Mg2ZnCdO4 [I-4] by HSE06+BSE → n_BSE(589 nm) 2.085
Ni2In-type SrF2 by HSE06+BSE → n_BSE(589 nm) 1.648 [observed: SrF2 (Fm-3m): refractive index = 1.4461 (at 404.6 nm, 288 K)]
CaSnBr4 [C2/m] by HSE06+BSE → n_BSE(589 nm) 2.368
β-Ga2O3 [C2/m], +2% uniaxial strain along [010] by G0W0+BSE → n_BSE(589 nm) 1.950 [observed: unstrained Ga2O3 (C2/m): refractive index = 1.93]
CsRbY2O4 [P-6m2] by HSE06+BSE → n_BSE(589 nm) 2.079
AgBS2 [I-42d] by HSE06+BSE → n_BSE(589 nm) 2.819
Al2S3 [R-3] by HSE06+BSE → n_BSE(589 nm) 2.695
zinc-blende BeSe [F-43m], +3% biaxial strain in the (001) plane by HSE06+BSE → n_BSE(589 nm) 2.648
SrAl4O7 [C2/c], +2% uniaxial strain along [010] by HSE06+BSE → n_BSE(589 nm) 1.718 [observed: unstrained SrAl4O7 (C2/c): refractive index = 1.614 (at 589 nm, least principal value)]
rhombohedral perovskite LaAlO3, +0.75% shear strain between [1-100] and [11-20] by G0W0+BSE → n_BSE(589 nm) 2.120 [observed: unstrained LaAlO3 (R-3c): refractive index = 2 (at 1240 nm, spectroscopic ellipsometry)]
Li2Al2S3Se [C2] by HSE06+BSE → n_BSE(589 nm) 2.371
Tl2H2I3Br [Fmm2] by HSE06+BSE → n_BSE(589 nm) 2.635